First-principles data

RbAg2Cl3 [Immm]
functional: GAM
volume: 29 A^3/atom

NbSiAs [P4/nmm]
functional: DFT (r2SCAN)
volume: 16 A^3/atom
experiment: volume 16.04 Å³/atom (diffraction)

6H-SiC, +1% biaxial strain in the (10-10) plane
functional: DFT-PBEsol
volume: 11 A^3/atom
experiment: unstrained SiC (6-layer polytype, P63mc): volume 10.36 Å³/atom (diffraction)

tetragonal Ir5Al4Ge [P4/mmm, tetragonal], +1% uniaxial strain along [110]
functional: DFT (r2SCAN)
volume: 14 A^3/atom

W3Mo5 [Im-3m]
functional: mBEEF
volume: 15 A^3/atom

Cd4SSe3 [R3m], -2% biaxial strain in the (0001) plane
functional: HISS
volume: 27 A^3/atom

Ti2SSe3 [Pm], -3% uniaxial strain along [100]
functional: r2SCAN+D3(BJ)
volume: 21 A^3/atom

monoclinic ordered Hf0.5Zr0.5Si2C3 [Cm, monoclinic]
functional: DFT-PBEsol
volume: 12 A^3/atom

orthorhombic CsYCdSe3 [Cmcm, orthorhombic]
functional: DFT (r2SCAN)
volume: 32 A^3/atom
experiment: volume 30.91 Å³/atom (153 K, diffraction)

ZnSc2SnN4 [I-4]
functional: MACE-MPA-0 (machine-learned potential)
volume: 14 A^3/atom

monoclinic ordered Rb0.75K0.25I2 [Cm, monoclinic]
functional: DFT (r2SCAN)
volume: 51 A^3/atom

rhombohedral In2Ga3NAs4 [R3m, rhombohedral], +2% biaxial strain in the (0001) plane
functional: hybrid DFT (HSE06)
volume: 23 A^3/atom